compound & space group & system & method & result & experiment \\
\hline
monoclinic HfO8Ti2Zr & Pm, No. 6 & [100], [010] shear strain component = +3% & DFT-PBE & strain-induced change in total energy 1.038 meV atom⁻¹; stress in shear 0.580 GPa & - \\
tetragonal ordered Hf0.5Zr0.5O2 & P4/mmm, No. 123 & - & DFT-PBEsol & density ρ 8.638 g/cm^3; ⟨dNN⟩ 2.180 angstrom; length of lattice vector a 3.566 angstrom; lattice parameter c 5.044 angstrom; average of the 8 shortest interatomic distances from the Zr site 2.190 angstrom & - \\
nickel oxide (NiO) & - & nanosheet, +2% equibiaxial in-plane strain & PET-OMat-S (machine-learned potential) & strain-induced change in total energy 13.46 meV atom⁻¹; mean in-plane stress (σxx + σyy)/2 (negative in compression) 2.728 N/m & - \\
wurtzite lithium fluoride & P63mc, No. 186 & -1% (11-20) biaxial strain & DFT-PBEsol & cell volume per atom 10 Å^3/atom & unstrained LiF (Fm-3m): volume = 8.17 Å³/atom (diffraction) \\